DFT results

* B2 AgZn, biaxial ε∥ = -2.25%, (001) plane: GGA-PBE cell volume per atom 16.2 A^3/atom; vs lab value: unstrained AgZn (Pm-3m): volume = 15.72 Å³/atom (diffraction)
* WTiO4 (Cmmm), +0.8% uniaxial strain along [010]: CHGNet 0.3.0 (machine-learned potential) (remark: doubtful: it relaxed to a cell whose proportions differ from the given one's by over 8%) cell volume per atom 11.6 A^3/atom
* rock-salt NaI: r²SCAN cell volume per atom 33.3 A^3/atom; vs lab value: volume = 33.90 Å³/atom (diffraction)
* HfSe2 (P63/mmc): LDA cell volume per atom 23.5 A^3/atom